Calculated properties

1. AgCdAsS4 [No. 82], in the AgZnAsS4 lattice: HSE06 calculated E_g^dir 2.680 eV
2. SrNb2Se6 [No. 12]: r2SCAN lowest q = 0 optical phonon frequency ν_opt (minus sign if imaginary) 38.40 cm-1
3. HfMoSi2C4 [No. 156]: HSE06 calculated electronic band gap 0.00 eV
4. RbLiCaTe2 [No. 119]: PBEsol (remark: without LO-TO splitting) highest-frequency Γ mode without LO–TO splitting 277 cm-1
5. Sr2HfO4 [No. 55], +1.5% biaxial strain parallel to (001): HSE06 calculated electronic band gap 5.01 eV
6. hexagonal cadmium(II) sulfide, +2% [11-20] uniaxial strain: PBEsol mean atomic volume 24.9 A^3/atom [observed: unstrained CdS (P63mc): volume 25.12 Å³/atom (diffraction)]
7. GaAlB2Sb4 [No. 38]: PET-OMAD-S (machine-learned potential) Tr(κ_L)/3 at room temperature 32.77 W/(m·K), Tr(κ_L)/3 at room temperature with zero isotopic mass variance 34.03 W/(m·K)
8. Cd6ZnSe7 [No. 160]: AM05 electron band mass 0.07 m_e
9. Ti2SiGe [No. 10]: PBEsol (remark: doubtful) Fermi velocity averaged over the Fermi surface 3.569 10⁵ m/s
10. RbAuF6 [No. 166], in the CsAuF6 lattice: HSE06 (remark: without LO-TO splitting) highest-frequency Γ mode without LO–TO splitting 636 cm-1
11. Ba2LaTaSe6 [No. 148]: HSE06 θ_D^el 154.9 K
12. LaNaSeTe [No. 166]: r2SCAN electron band mass 1.64 m_e